Computed values

At the r²SCAN+rVV10 level, Rb<sub>2</sub>Ti<sub>3</sub>InBi<sub>4</sub> in No. 166 shows a bulk modulus K of 30 GPa.
At the r²SCAN+rVV10 level, Ni<sub>4</sub>Sn<sub>3</sub>Sb in No. 25 shows a volume of 17 Å^3/atom.
According to r²SCAN+U, Ba2CoWO6 in Fm-3m has a maximum local magnetic moment of 2.65 μB, a μ<sub>0M</sub> of 0.00 T and a min(E<sub>non</sub>-FM) − E<sub>FM</sub> of -7 meV per magnetic atom. In experiments on it, the ordered moment is 2 μB (cubic double perovskite, rock-salt ordered, powder, for Co, 2 K, neutron diffraction) and the saturation moment per atom is 0.21 μB (in a saturating field, 1.6 K, pulsed-field magnetization).
At the r²SCANh level, In16OsMo7O48 in Cmmm shows a volume of 12 Å^3/atom.
At the the study of doping limits (r²SCAN+rVV10, against HSE06's band edges) level, BaTi(PO<sub>4</sub>)<sub>2</sub> in No. 12 shows a p-type pinning level E<sub>pin</sub> − E<sub>VBM</sub> of 0.77 eV.
According to r²SCAN, Hf<sub>3</sub>Pb<sub>2</sub>CN in No. 160 has a heat of formation of -0.9 eV/atom.
According to r²SCAN, ordered ZrGe<sub>0.125</sub>Si<sub>0.875</sub> in No. 11 has an average energy of a set of vacancies of 2.28 eV.
At the r²SCAN+rVV10 level, Ta<sub>3</sub>W<sub>2</sub>Sn in No. 129 shows a heat of formation of 0.0 eV/atom.
According to r²SCAN+rVV10, Cs2NaSbBr6 in Fm-3m has a volume of 36 Å^3/atom.
At the r²SCAN+rVV10 level, TlMoS2 in P63/mmc shows a computed band gap of 0.0 eV.
At the r²SCAN level, a (1 -1 0)-oriented Sr<sub>16</sub>Bi<sub>7</sub>PdPtSc<sub>7</sub>O<sub>48</sub> surface in No. 2 shows a surface energy σ of 1.2 J/m2.
At the DD-RSH-CAM with spin-orbit coupling level, brannerite-type ZnV<sub>2</sub>O<sub>6</sub> shows a computed bandgap difference (lowest direct − fundamental, DD-RSH-CAM) of 0.03 eV.
At the r²SCAN+U level, CrSb<sub>2</sub>O<sub>6</sub> in No. 15 shows a computed smallest valence-to-conduction band separation at the same k-point of 2.73 eV.
At the HSE06+D3 level, BiScO<sub>4</sub> in No. 125 shows a magnetic moment per atom of 0.0 μ_B/atom.
At the r²SCAN level, TaMo<sub>2</sub>Sb in No. 129 shows a ρ<sub>calc</sub> of 10.77 g cm⁻³, a decomposition energy ΔE<sub>d</sub> (compound minus competing phases) of 74 meV per atom, a cohesive energy (E<sub>coh</sub>) of 5.48 eV/atom and a DOS(E<sub>F</sub>) of 0.73 per eV per atom.
At the r²SCAN+rVV10 level, the (201) surface of Na2S·5H2O in Cmcm (remark: perhaps lowered by a distortion) shows a surface energy σ of 0.5 J/m2.